Computed values

| Formula | Space group | System | experiment | Method | Remark | Highest phonon wavenumber at q = 0 (without LO–TO splitting) [cm^-1] |
|---|---|---|---|---|---|---|
| Ge5SSe3Te | R3m | at 1.5 GPa | - | MACE-MPA-0 (machine-learned potential) | doubtful: this method may have relaxed the cell to another structure than the given one; without LO-TO splitting | 204 |
| Hf2Ta2CN2 | Imm2 | - | - | r2SCAN | without LO-TO splitting | 629 |
| La2Rh4NiPdB2 | I4/mmm, tetragonal | +3% uniaxial strain along [001], other dimensions held | - | MACE-MPA-0 (machine-learned potential) | without LO-TO splitting | 499 |
| hexagonal osmium diboride | - | - | - | LDA | without LO-TO splitting | 735 |
| Na2GeMoN4 | I-4 | - | - | r2SCAN+D3(BJ)-ATM | without LO-TO splitting | 978 |
| BaSrCa2O2Se2 | P3m1, trigonal | - | - | MACE-MPA-0 (machine-learned potential) | without LO-TO splitting | 534 |
| Cs2SCl4Br2 | I4/mmm, tetragonal | - | - | PBEsol | without LO-TO splitting | 334 |
| rubidium tetrafluoroaluminate | P4/mmm, tetragonal | - | - | PET-MAD-S 1.6 (machine-learned potential) | without LO-TO splitting | 678 |
| A15 Ta3Au | - | +1% uniaxial strain along [001] | - | EAM (force field) | without LO-TO splitting | 199 |
| polar orthorhombic hafnia | Pca21, orthorhombic | +3.6% shear strain between [100] and [010] | unstrained HfO2 (monoclinic, P21/c): highest zone-centre phonon 774 cm⁻¹ (highest Raman-active mode, Raman spectroscopy) | r2SCAN | without LO-TO splitting | 746 |
| Ga3SbN3As | P3m1, trigonal | - | - | HSE06 | without LO-TO splitting | 734 |
| selenium(IV) oxide | Fdd2, orthorhombic | - | - | SOGGA | without LO-TO splitting | 805 |
| Ra3BaO4 | Cmmm | on the lattice of Ra3SrO4 | - | r2SCAN | without LO-TO splitting | 401 |
| niobium molybdenum nitride NbMoN | P4/nmm, tetragonal | - | - | PBEsol | without LO-TO splitting | 591 |
| brownmillerite Sr2In2O5 | - | - | - | r2SCAN | without LO-TO splitting | 688 |
| Y3Lu5O4 | C2 | - | - | SevenNet-0 (machine-learned potential) | without LO-TO splitting | 362 |
| Ga2Al3P3As2 | R3m, rhombohedral | -0.5% biaxial strain in the (0001) plane | - | r2SCAN | without LO-TO splitting | 457 |
| In4N2PSb | P3m1 | -2% biaxial strain in the (0001) plane | - | r2SCAN | without LO-TO splitting | 509 |
| Sn3Ge2Si | P3m1, trigonal | - | - | GFN1-xTB (tight binding) | without LO-TO splitting | 351 |
| NiSi2 | Fm-3m | +0.75% biaxial strain in the (110) plane | - | HSE06 | without LO-TO splitting | 337 |
| Rh-Cu-Ga compound RhCu2Ga | P4/mmm, tetragonal | +3% uniaxial strain along [110], other dimensions held | - | PBEsol | without LO-TO splitting | 236 |
| GeSi3 | P-4m2, tetragonal | at 3 GPa | Si0.75Ge0.25 (diamond-type random alloy, Fd-3m): highest zone-centre phonon 502 cm⁻¹ (film, 300 K, Raman scattering) | PBEsol | without LO-TO splitting | 505 |
| B2Ga2Al3P7 | R3m, rhombohedral | - | - | PBEsol | without LO-TO splitting | 707 |
| RuPt | P4/mmm | - | - | r2SCAN | without LO-TO splitting | 206 |